DFT results

1. Cr₂Mo₅ (No. 12): DFT-r2SCAN mean bond length between the Cr site and its 8 nearest neighbours 2.643 Å
2. tetragonal SrTiO₃, -1% isotropic strain within the (001) plane: LAK computed lowest direct bandgap 2.667 eV; vs lab value: unstrained SrTiO3 (I4/mcm): band gap 3.2 eV (single crystal, 4.2 K, spectroscopic ellipsometry)
3. Mo4Ru5Al (P4/mmm): DFT-r2SCAN formation energy from the elements -0.08 eV atom⁻¹
4. RhAl5Ir3 (Imm2): MACE-MPA-0 (machine-learned potential) (remark: without LO-TO splitting) ω_max(Γ) 353 cm^-1
5. Ga₂TeSe (No. 164), P3̄m1 chemical order, 0% hetero-pairs: GW (G0W0@r2SCAN) computed band gap E_g 1.59 eV; vs lab value: GaTe0.5Se0.5 (alloy, monoclinic, C2/m): band gap 1.8 eV (nanostructure, photoluminescence)
6. Ca₃Zn₂CdS₃Se₃ (No. 8): MACE-MPA-0 (machine-learned potential) formation energy from the elements -1.27 eV atom⁻¹
7. MgPd5Zn2 (I4/mmm): DFT-r2SCAN DOS within ~0.2 eV of E_F 0.192 states/eV per atom, polycrystalline shear modulus in the Voigt-Reuss-Hill approximation 53.34 GPa, VRH Young's modulus 143.0 GPa, elastic stiffness constant C11 220.6 GPa, elastic stiffness constant C12 90.93 GPa, elastic stiffness constant C13 136.7 GPa
8. Zr4NbCN4 (R3m), +3.6% biaxial strain in the (0001) plane, other dimensions held: BEEF-vdW (remark: doubtful: the k-mesh, or the interpolation on it, may be too coarse) DOS within ~0.2 eV of E_F 0.368 states/eV per atom
9. FeCo4Ni8 (C2/m): DFT-PBEsol DOS within ~0.4 eV of E_F 1.140 states/eV per atom, spin polarization ratio near the Fermi energy -62.22 %, polycrystalline shear modulus in the Voigt-Reuss-Hill approximation 117.8 GPa, VRH Young's modulus 302.3 GPa, maximum local spin moment 2.643 μB, VRH Poisson's ratio 0.283
10. Al (No. 191): DFT-r2SCAN DOS within ~0.2 eV of E_F 0.477 states/eV per atom
11. HfVNi₄ (No. 59): HISS DOS within ~0.4 eV of E_F 0.311 states/eV per atom
12. Co₃GeSi (No. 63), -2.4% biaxial strain in (001), no Poisson relaxation: DFT-PBEsol magnetic moment per atom 0.24 μ_B/atom
13. C₂₂H₂₅Br₂NO₂S₂Ge (No. 2): rVV10 bulk modulus K 11 GPa
14. Hf₂TiSe₆ (No. 12), -1% [010] uniaxial strain: HSE06+D3 computed lowest direct bandgap 0.669 eV, energy difference ΔE with respect to the unstrained lattice 0.984 meV atom⁻¹, uniaxial stress (+ tensile, − compressive) -1.245 GPa
15. C5FeO5 (C2/c), at 1.5 GPa: DFT (LDA) computed lowest direct bandgap 3.546 eV
16. BePbN2 (I-42d): DFT-PBEsol (remark: without LO-TO splitting) ω_max(Γ) 636 cm^-1
17. IrPdGe2Si2 (R-3m): DFT-r2SCAN volume per atom 16.6 Å³ per atom
18. C₄H₂N₂O₄ (No. 14), 4.5 GPa: sX-LDA computed lowest direct bandgap 3.624 eV
19. PbGe₃ (No. 115), +0.5% isotropic strain within the (110) plane: DFT-HSE06 computed band gap E_g 0.00 eV
20. SiO₂ (No. 164): r2SCAN+D3(BJ) mass per unit volume 3.560 g/cm^3, average nearest-neighbour interatomic distance 1.785 Å, cell parameter a 2.668 Å, mean bond length between the O site and its 3 nearest neighbours 1.785 Å; vs lab value: SiO2 (hexagonal quartz-like): density 2.65 g/cm³
21. Ba₂IrN₆ (No. 225), lattice fixed to that of Ba₂IrO₆: DFT-HSE06 computed band gap E_g 0.00 eV
22. Cd2OSe (I-42d), at 4 GPa: DFT-HSE06 computed band gap E_g 0.94 eV
23. Hf3MoC2N2 (R-3m): DFT-r2SCAN formation energy from the elements -1.32 eV atom⁻¹
24. CuNbO₃ (No. 14), +1.6% biaxial strain in (100), no Poisson relaxation: MACE-MPA-0 (machine-learned potential) energy difference ΔE with respect to the unstrained lattice 5.458 meV atom⁻¹, mean in-plane stress σ_∥ (positive = tensile) 4.457 GPa
25. MgTaCo₂ (No. 225): MACE-MPA-0 (machine-learned potential) longitudinal sound velocity v_l (polycrystalline) 5.290 km s⁻¹, transverse elastic wave velocity in the polycrystal 2.754 km s⁻¹, Debye temperature from elastic wave velocities 382.6 K
26. NaHgSe (No. 12), +1% [001] uniaxial strain: DFT-HSE06 computed band gap E_g 1.96 eV
27. TaNbMn (No. 74), opposite spins on successive (110) layers: DFT-PBEsol DOS within ~0.4 eV of E_F 1.080 states/eV per atom, maximum local spin moment 0.003 μB, total energy relative to the ferromagnetically initialized calculation 9.22 meV per Mn atom
28. KGdSSe (R3m): MACE-MPA-0 (machine-learned potential) formation energy from the elements -1.83 eV atom⁻¹
29. Pt₂Al₃ (No. 164), strained +0.75% in shear between [0001] and [11̄00]: MEAM (force field) energy difference ΔE with respect to the unstrained lattice 0.011 meV atom⁻¹, shearing stress 0.031 GPa
30. MgCd3S3Se (Pmmm): DFT-HSE06 maximum first-shell bond length around sulfur 2.770 Å
31. CaY₃In₈ (No. 160): PET-OMAD-S (machine-learned potential) elastic stiffness constant C44 32.85 GPa, VRH Poisson's ratio 0.269, longitudinal sound velocity v_l (polycrystalline) 3.839 km s⁻¹, transverse elastic wave velocity in the polycrystal 2.159 km s⁻¹, Debye temperature from elastic wave velocities 245.8 K
32. Lu₃SbO₃ (No. 12), lattice fixed to that of Gd₃SbO₃: DFT-HSE06 computed band gap E_g 0.67 eV